First-principles data

Q: What does DFT (PBEsol) give for Li2CdSiO4 (space group #12) ((001)-plane biaxial strain: +2.4%, cell clamped out of plane)?
A: The mean distance to the nearest neighbour is 1.918 Å, the shortest distance from Si to its first shell of neighbours is 1.761 Å and the longest distance from Si to its first shell of neighbours is 1.915 Å.

Task: estimate the DFT (PBE) result for Al6S7 (space group #11) (P = 6 GPa).
Answer: calculated band gap 0.00 eV

Q: What does DFT (PBEsol) give for HfZr3Se8 (space group Amm2)?
A: The volume is 23.2 Å³ per atom.

When unstrained Al2O3 (corundum, R-3c) is measured, the highest zone-centre phonon is 751 cm⁻¹ (ceramic, Raman backscattering).
Q: What does DFT (PBE) give for Al2O3 (space group #160) (uniaxial strain ∥ [0001]: +2.4%) (remark: without LO-TO splitting)?
A: The top optical phonon is 837 cm⁻¹.

Task: estimate the DFT (PBE) result for In3GaAs4 (space group R3m) (+2.4% uniaxial strain along [0001]).
Answer: lattice constant a 4.283 Å, lattice constant c 43.17 Å, density 5.184 g/cm³, mean distance to the nearest neighbour 2.619 Å, shortest distance from Ga to its first shell of neighbours 2.525 Å and longest distance from Ga to its first shell of neighbours 2.595 Å

Q: What does SevenNet-0 (machine-learned potential) give for LuAg2RuO4 (space group C2/m)?
A: The volume is 14.5 Å³ per atom.

In the lab, InN (Fm-3m) shows a bulk modulus of 163 GPa (rock-salt, high-pressure phase, zero-pressure value, energy-dispersive XRD).
Task: estimate the PBE+D4 result for rock salt InN (space group #225).
Answer: bulk modulus 168 GPa

Task: estimate the WC result for Ni2Cu5 (space group #12).
Answer: density of states within about 0.2 eV of the Fermi level 0.586 states/eV per atom

Task: estimate the DFT (PBE) result for MgScYO4 (space group Aem2) (at 3 GPa).
Answer: volume 11.9 Å³ per atom

Measurements on Sr2IrO4 (I41/acd) at ambient pressure find a band gap of 0.62 eV (charge gap).
Q: What does DFT (PBE) give for Sr2IrO4 (space group #139) (P = 6 GPa)?
A: The calculated band gap is 0.00 eV.

Q: What does DFT-LDA give for Al7Ga2P3As6 (space group #8) (uniaxial strain ∥ [100]: -1.5%)?
A: The mean electron mass is 0.33 electron masses.

Task: estimate the DFT (PBEsol) result for Sn2Si4C5Ge (space group #156) ((10-10) in-plane biaxial strain of +3.6%).
Answer: volume 14.3 Å³ per atom